SCAN run on intermetallic TaNi (space group P4/nmm) finished: E_f = -0.23 eV atom⁻¹
PET-MAD-S 1.6 (machine-learned potential) run on cadmium mercury zinc telluride Cd₂HgZnTe₄ (space group R3m) finished: GH = 13.91 GPa, E_VRH = 37.40 GPa, elastic stiffness constant C11 = 61.82 GPa, elastic stiffness constant C12 = 29.64 GPa, elastic stiffness constant C13 = 26.60 GPa, elastic stiffness constant C33 = 71.83 GPa
BEEF-vdW run on In₃AlP₂Sb₂ (space group Pm) finished: cell volume per atom = 29.7 Å^3/atom
DFT (LDA) run on intermetallic TaAl₃ (space group P4/mmm) finished: cell volume per atom = 15.9 Å^3/atom [measured: TaAl3 (I4/mmm): volume = 15.75 Å³/atom (293 K, diffraction)]
r2SCAN+SOC run on intermetallic SrAg (space group R3̄m) finished: E_f = -0.22 eV atom⁻¹
DFT-HSE06 run on intermetallic TaAl (space group P4/nmm), fixed WAl cell finished: calculated band gap = 0.00 eV [measured: unstrained TaAl (phase not stated): band gap = 0 eV (metallic, no gap)]
DFT-r2SCAN run on InGa₄PAs₄ (space group R3m), external pressure of 3 GPa finished: cell volume per atom = 22.4 Å^3/atom
WC run on copper silicide Cu₃Si (space group I4/mmm) finished: cell volume per atom = 11.5 Å^3/atom